Simulation summary

At the DFT-LDA level, orthorhombic HfS3 (Cmcm) (+1% biaxial strain in the (010) plane) shows a computed minimum vertical band gap of 0.819 eV. Experiment gives HfS3 (monoclinic ZrSe3-type, P21/m) a smallest direct gap of 2.3 eV (nanostructure, UV-vis-NIR absorption).
At the HSE level, monoclinic PdPtGe2S6 (Cm) shows a computed minimum vertical band gap of 2.310 eV.
According to HSE06+D3(BJ), Sn2SSe3 (Cm) (Cm order with 46% unlike pairs) (remark: doubtful: it includes the strain energy of another functional's geometry) has a configurational energy relative to the ordered Cm structure containing 50% unlike pairs of 0.226 meV per atom.
At the GGA-PBEsol level, rhombohedral PdAuSn (R3m) shows an E_form of -0.21 eV per atom.
At the r2SCAN+rVV10 level, tetragonal VNi2Al (P4/mmm) (+1% biaxial strain in the (001) plane) shows a DOS near EF (about ±0.2 eV) of 0.886 states/eV per atom, a Fermi velocity averaged over the Fermi surface of 3.331 10⁵ m/s, a strain energy per atom of 1.083 meV per atom and a direction-averaged in-plane stress σip (positive for tension) of 1.668 GPa.
According to r²SCAN, fluorite-type LaH2 has a single-crystal elastic constant C44 of 51.48 GPa, a VRH Poisson's ratio of 0.259, a longitudinal wave speed cL in a polycrystal of 4.691 km/s, an isotropic aggregate VS of 2.676 km/s and a Debye temperature from elastic constants of 357.8 K. In the lab, it shows a Debye temperature of 243 K.
At the SevenNet-l3i5 (machine-learned potential) level, tetragonal Mn2RuInN (P4/mmm) (remark: without LO-TO splitting) shows a highest Γ-point phonon frequency of 564 1/cm.
At the HSE level, cubic Sc2Ti2O7 (Fd-3m) (at 8 GPa) shows a V/N of 10.3 Å3/atom.